Calculated properties

We ran DFT (PBEsol) on Au3SrBaGe4As [Pmm2, No. 25] and found that its bulk elastic modulus is 77 GPa. We ran r2SCAN meta-GGA on Al2Zn2Ti2Hf [C2/m, No. 12] (+2.25% biaxial strain in the (001) plane, other dimensions held) and found that its theoretical band gap Eg is 0.00 eV. When Pt4ZrSe8Te2 [P3m1, No. 156] (on the lattice of VPt4Se8Te2) is calculated with optPBE-vdW, the electronic density of states near the Fermi level (within about 0.4 eV) is 0.295 states/eV per atom. We ran rev-vdW-DF2 on CoTeBr [P2_1/m, No. 11] (remark: doubtful) and found that its average electron effective mass is 0.45 mₑ. When PdNiLa4N4 [Cmmm, No. 65] (+2.4% biaxial strain in the (001) plane) is calculated with r2SCAN meta-GGA, the d_max from Pd to its first coordination shell is 2.121 Å and the strain along the (001) plane normal is -1.569 %. When L12 Co3Ti [Pm-3m, No. 221] (+0.75% uniaxial strain along [111]) is calculated with r2SCAN meta-GGA (remark: doubtful), the net spin moment is 0.70 μB per atom. We ran mBJ on SnCa3O5 [I4/mcm, No. 140] and found that its hole eff. mass (directional harmonic avg.) is 2.886 mₑ. When LaSiBi2 [P4/mmm, No. 123] is calculated with PET-OMat-S (machine-learned potential), the mean atomic volume is 28.1 Å³ per atom. We ran HSE06 hybrid DFT on Pb3Mg2Se5 [R-3m] (-1% biaxial strain in the (11-20) plane) and found that its theoretical minimum direct band gap is 1.005 eV, its elastic strain energy is 1.661 meV per atom and its mean biaxial stress (tension positive) is -1.022 GPa. When VWCd2N4 [P-6m2, No. 187] is calculated with PET-OMat-S (machine-learned potential) (remark: without LO-TO splitting), the highest Γ-point phonon frequency is 642 cm-1. When ordered Zn0.5Cd0.5GePAs [C2, No. 5] (+4.5% shear strain between [010] and [100]) is calculated with HSE06 hybrid DFT, the theoretical minimum direct band gap is 1.124 eV, the hole eff. mass (directional harmonic avg.) is 0.182 mₑ, the elastic strain energy is 7.848 meV per atom and the τ is 2.470 GPa. When pseudobrookite Ti2MgO5 is calculated with r2SCAN meta-GGA, the cell length a is 3.738 Å, the b lattice parameter is 9.728 Å, the c is 10.00 Å, the density ρ is 3.652 g cm⁻³, the mean distance to the closest neighbouring atom is 1.891 Å and the smallest first-neighbour distance of oxygen is 1.811 Å. Experimentally, Ti2MgO5 (Cmcm) has a = 3.745, b = 9.749, c = 9.991 Å (powder XRD, on the paper's own axes) and a density of 3.58 g/cm³.